Simulation summary

[DFT-PBEsol] ZnHgS2 (R3m): ΔEf = -0.49 eV per atom
[DFT-r2SCAN] Ga3AsP2O12 (C2): CBM effective mass = 0.56 m_0
[SCC-DFTB (tight binding)] fcc Ag: volume per atom = 19.3 Å³ per atom; vs lab value: volume = 17.05 Å³/atom (293 K, diffraction)
[DFT-PBE] Zr3Si3N8 (R-3m): ρ_calc = 4.984 g/cm3, average nearest-neighbour interatomic distance = 1.910 Å, unit cell dimension a = 6.060 Å, unit-cell edge length c = 14.77 Å, average distance between Zr and its 6 nearest neighbours = 2.177 Å
[DFT-PBE] (11-20)-oriented CeSrO3 surface (P3m1), thickness t = 3.8 Å (remark: doubtful: it includes the strain energy of another functional's geometry): surface energy γ = 0.68 J m⁻²
[PET-MAD-S 1.6 (machine-learned potential)] C40 WSi2, neutral F interstitial, W-rich limit, 27-atom supercell: E_form = 2.72 eV
[DFT-PBE] (110)-oriented cubic K2SiF6 surface (Fm-3m), thickness t = 8.6 Å: E_vac − E_CBM = 1.47 eV
[DFT-PBEsol] (010)-oriented PtHfSi2 surface (Pmn21), thickness t = 22.8 Å: work function Φ = 3.81 eV
[DFT-PBEsol] PbCsBrCl2 perovskite (P4/mmm) (remark: doubtful: the cell and its end members may not have kept one structure): E_mix (ref. CsPbBr3 and CsPbCl3, both Pm-3m) = 1.753 meV/atom
[DFT-PBEsol] (100)-oriented Ga2BaLi2 surface (I4/mmm), thickness t = 4.9 Å: average nearest-neighbour interatomic distance = 2.825 Å, separation of the film's two opposite outermost atomic planes = 3.308 Å, closest atom–atom distance = 2.624 Å
[DFT (LDA)] Si3CGe2 (I-4m2) (remark: doubtful: it includes the strain energy of another functional's geometry): ΔEf = 0.30 eV per atom
[DFT-r2SCAN] MoWTa (I4mm), neutral Mo-on-Ta antisite, supercell size: 27 atoms, reference: pure elements: E_form = 0.36 eV
[rev-vdW-DF2] MoWTe4 (P-6m2), vanadium dopant on a W site, substituted fraction x = 1/4 (remark: doubtful: the moment doesn't fit the electron count, so bands are partly filled on this k-mesh): calculated widest gap in the density of states around EF = 0.484 eV, calculated HOMO-LUMO energy gap ΔEHL = 0.000 eV
[DFT-r2SCAN] Cd2Sn3O8 (C2/m), (110) surface, 10.9 Å film: VBM depth below vacuum = 6.96 eV
[DFT-PBE] AlGaIn2O6 (P-6m2), neutral Ga-on-In antisite, supercell size: 30 atoms, reference: pure elements (remark: doubtful: it includes the strain energy of another functional's geometry): E_form = -0.55 eV
[DFT-PBE] CoFe (R-3m), (11-20) surface, 7.6 Å film: work function Φ = 4.07 eV
[DFT-PBE] SnPb2S2Se (P3m1), neutral Pb interstitial, 24-site supercell: calculated HOMO-LUMO energy gap ΔEHL = 0.000 eV
[DFT-PBE] TiSiO4 (Cmmm), (100) surface, 9.4 Å film: surface energy γ = 0.70 J m⁻²
[DFT-PBE] (100)-oriented WNbSi4 surface (C2/m), thickness t = 4.0 Å: work function Φ = 4.38 eV
[DFT (LDA)] CuSnO2 (P4mm), sheet, 1 layer: work function Φ = 5.43 eV
[RPBE] (100)-oriented beta-Ga2O3 surface, thickness t = 11.9 Å: VBM depth below vacuum = 7.02 eV
[DFT-PBE] Ga3AlN4 (Cm) (remark: doubtful: it includes the strain energy of another functional's geometry): ΔEf = -0.68 eV per atom
[DFT-PBEsol] Sn2PbSSe2 (P-3m1) (remark: doubtful): elastic tensor component C44 = 51.83 GPa, Hill-averaged Poisson ratio = 0.263, polycrystalline longitudinal sound velocity = 3.847 km s⁻¹, vt (polycrystal) = 2.183 km s⁻¹, θD^el = 244.3 K
[PET-OMAD-S (machine-learned potential)] AuPt (P4/mmm): volume per atom = 15.9 Å³ per atom
[rVV10] Ge4STe3 (Pm): harmonic mean of the directional hole effective masses = 0.172 m_0, Voigt–Reuss–Hill shear modulus = 18.80 GPa, aggregate Young's modulus Y (VRH) = 47.56 GPa, highest zone-center phonon frequency of the computed cell = 228.1 cm⁻¹, Hill-averaged Poisson ratio = 0.265
[DFT-PBEsol] Ta4CN (P-3m1), neutral C vacancy defect, 24-site supercell: mean outward displacement of first-shell atoms from the defect site = 0.016 Å, maximum host-atom displacement Δr_max = 0.017 Å
[PBE+D3(BJ)] InSb (P4/nmm), 2D form, 1-layer (remark: doubtful: the k-mesh, or the interpolation on it, may be too coarse): density of states within about 0.2 eV of the Fermi energy = 0.212 states/eV per atom
[PBE+D3(BJ)] NiAs-type SnCu (P63/mmc), (10-10) surface, 14.1 Å film: density of states within about 0.2 eV of the Fermi energy = 0.415 states/eV per atom
[r2SCAN+rVV10] Zr4CN3 (R-3m), Sc substituting for Zr (next to 3 C and 3 N), 1 in 16 (remark: doubtful: it includes the strain energy of another functional's geometry): energy of substitution = -0.15 eV
[DFT-PBE] (010)-oriented Al3Ga surface (C2/m), thickness t = 14.6 Å: average nearest-neighbour interatomic distance = 2.813 Å, separation of the film's two opposite outermost atomic planes = 13.06 Å, closest atom–atom distance = 2.774 Å
[DFT (LDA)] Bi4O4I3Br (Pm): CBM effective mass = 0.57 m_0
[DFT-PBE] (110)-oriented zinc blende SiGe surface, 3.9-Å-thick slab passivated with hydrogen: E_vac − E_CBM = 2.68 eV